{"formula": "Y2Si2O7", "sg": "P21/m", "case": "Ga substituting for Si (site 1 of 2), 1 in 8", "xc": "HISS", "computed widest gap near the Fermi level [eV]": 5.291, "computed gap between filled and empty levels [eV]": 2.106, "net spin moment of the cell [μB]": 1, "largest spin moment on one atom [μB]": 0.461}
{"formula": "CdHg₂S₂Se", "sg": "No. 5", "case": "substitutional antimony impurity at the selenium site, 1-in-4 replacement", "xc": "HSE06+D3(BJ)", "remark": "doubtful: the moment doesn't fit the electron count, so bands are partly filled on this k-mesh", "computed widest gap near the Fermi level [eV]": 0.439, "computed gap between filled and empty levels [eV]": 0.000, "net spin moment of the cell [μB]": 0.500, "largest spin moment on one atom [μB]": 0.168}
{"formula": "Ga6P3AsSb2", "sg": "P3m1", "case": "neutral Ga vacancy (site 1 of 6), 36-atom cell", "xc": "r2SCAN", "mean outward shift of the defect site's first shell of neighbours [Å]": -0.251, "largest shift of a host atom [Å]": 0.394}
{"formula": "Ge4Sb4S5Te5", "sg": "Cm", "xc": "HSE06", "remark": "doubtful: it includes the strain energy of another functional's geometry", "energy of formation [eV per atom]": -0.04}
{"formula": "Ta₃Mn₃Co₃Al₂Ga", "sg": "No. 44", "xc": "r2SCAN", "energy of formation [eV per atom]": -0.28}
{"formula": "(110) Pt₃AuZn₂ surface", "sg": "No. 123", "case": "d_slab = 4.0 Å", "xc": "PBEsol", "surface energy [J/m²]": 1.77}
{"formula": "TiAgCuAl", "sg": "No. 99", "xc": "PET-OMAD-S (machine-learned potential)", "lowest optical phonon at the zone centre (negative if imaginary) [cm⁻¹]": 116.3}
{"formula": "(100) TiNi₅Cu₂ surface", "sg": "No. 139", "case": "d_slab = 7.2 Å", "xc": "r2SCAN", "work function [eV]": 4.61}
{"formula": "(100) In₄AlP₄As surface", "sg": "No. 119", "case": "d_slab = 6.2 Å", "xc": "r2SCAN", "electron affinity [eV]": 4.62}
{"formula": "FeSi-type RuGe", "case": "substitutional manganese impurity at the ruthenium site, 1-in-16 replacement", "xc": "r2SCAN", "computed gap between filled and empty levels [eV]": 0.000}
{"formula": "BaIr2BP", "sg": "I4mm", "case": "Ga substituting for B, 1 in 5", "xc": "PBEsol", "substitution energy [eV]": -0.24}
{"formula": "In₂AlAs₃", "sg": "No. 5", "xc": "BLYP", "computed smallest direct gap [eV]": 0.396}
{"formula": "(0001) MgPt₃Ga₃ surface", "sg": "No. 148", "case": "d_slab = 11.5 Å", "xc": "HSE06", "work function [eV]": 3.77}
{"formula": "Pd₈Si₂P", "sg": "No. 2", "case": "neutral vacant silicon site, 33-atom cell, chemical potentials of the pure elements", "xc": "PBEsol", "defect formation energy [eV]": 3.09}
{"formula": "mercury(II) selenide", "sg": "No. 62", "case": "2D slab, 3-layer", "xc": "rev-vdW-DF2", "computed band gap [eV]": 0.51, "observed": "bulk HgSe (F-43m): band gap 0.0 eV (zero-gap material)"}
{"formula": "Ta₄WC₂N₃", "sg": "No. 156", "case": "neutral native carbon interstitial, simulation box of 40 atoms", "xc": "r2SCAN+SOC", "remark": "doubtful: the average over energy may be far from the value at the Fermi level itself, and can even change the other way", "density of states within about 0.4 eV of the Fermi level [states/eV per atom]": 0.241}
{"formula": "Sc3FeIn3Ge2", "sg": "P-62m", "case": "(10-10) surface, 6.1 Å film", "xc": "r2SCAN+SOC", "net moment [μB per atom]": 0.24}
{"formula": "HfSnS₄", "sg": "No. 12", "case": "neutral vacant hafnium site, simulation box of 36 atoms", "xc": "DD-r2SCANH+SOC", "computed widest gap near the Fermi level [eV]": 1.322, "computed gap between filled and empty levels [eV]": 1.322}
{"formula": "(010) orthorhombic Ti₃Sn surface", "case": "d_slab = 5.2 Å", "xc": "r2SCAN", "mean distance to the nearest neighbour [Å]": 2.793, "distance between the film's outermost nuclei [Å]": 3.635, "shortest distance between two atoms [Å]": 2.764}
{"formula": "Zr₃Pd₁₂In", "sg": "No. 123", "case": "neutral vacant zirconium site (site 2 of 2), simulation box of 32 atoms", "xc": "r2SCAN", "density of states within about 0.4 eV of the Fermi level [states/eV per atom]": 0.512}
{"formula": "Zr₂Sn₂S₃Se₅", "sg": "No. 156", "case": "neutral tin antisite on the sulfur site (site 3 of 3), simulation box of 36 atoms", "xc": "r2SCAN+rVV10", "remark": "doubtful: the moment doesn't fit the electron count, so bands are partly filled on this k-mesh", "net spin moment of the cell [μB]": 2.47, "largest spin moment on one atom [μB]": 0.736}
{"formula": "plumbous oxide", "sg": "No. 62", "case": "2D slab, 2-layer", "xc": "rev-vdW-DF2", "remark": "doubtful", "mean electron mass [electron masses]": 0.29}
{"formula": "(110) Cr₃CAs surface", "sg": "No. 63", "case": "d_slab = 5.6 Å", "xc": "SevenNet-0 (machine-learned potential)", "remark": "not the ground state", "surface energy [J/m²]": 1.86}
{"formula": "indium sulphide", "sg": "No. 141", "case": "substitutional selenium impurity at the sulfur site (site 1 of 3), 1-in-24 replacement", "xc": "HSE06", "computed widest gap near the Fermi level [eV]": 1.772, "computed gap between filled and empty levels [eV]": 1.772, "observed": "undoped In2S3 (I41/amd): band gap 2.12 eV (powder, optical characterisation)"}
{"formula": "ε-Ti2N", "sg": "P42/mnm", "case": "Ce substituting for Ti, 12.5% Ce", "xc": "TM", "density of states within about 0.4 eV of the Fermi level [states/eV per atom]": 0.821}
{"formula": "(110) AuCu₂ surface", "sg": "No. 139", "case": "d_slab = 4.3 Å", "xc": "HISS+SOC", "computed band gap [eV]": 0.00}
{"formula": "Ba3Hf2MnO9", "sg": "P-3m1", "case": "neutral Li interstitial, 30-atom cell", "xc": "HSE06", "largest shift of a host atom [Å]": 0.425}
{"formula": "Hf₃ZrSe₃Te₅", "sg": "No. 156", "case": "substitutional iodine impurity at the tellurium site (site 1 of 5), 1-in-20 replacement", "xc": "r2SCAN+D3(BJ)", "substitution energy [eV]": -0.34}
{"formula": "Au3Sn2Bi2", "sg": "C2/m", "xc": "r2SCAN", "lattice constant a [Å]": 12.85, "lattice constant b [Å]": 4.370, "lattice constant c [Å]": 7.526, "density [g/cm³]": 11.35, "mean distance to the nearest neighbour [Å]": 2.788, "β of the conventional cell [°]": 120.4}
{"formula": "MgAgCl3", "sg": "R-3", "case": "neutral Ag vacancy, 40-atom cell", "xc": "LDA", "net spin moment of the cell [μB]": 0.999, "largest spin moment on one atom [μB]": 0.184}
{"formula": "Cs₄HCl₂Br", "sg": "No. 10", "case": "neutral vacant chlorine site (site 2 of 2), simulation box of 32 atoms", "xc": "LDA", "net spin moment of the cell [μB]": 1, "largest spin moment on one atom [μB]": 0.237}
{"formula": "zinc-blende InP", "sg": "F-43m", "case": "B substituting for In, 1 in 16", "xc": "LDA", "remark": "doubtful: it includes the strain energy of another functional's geometry", "substitution energy [eV]": 1.08}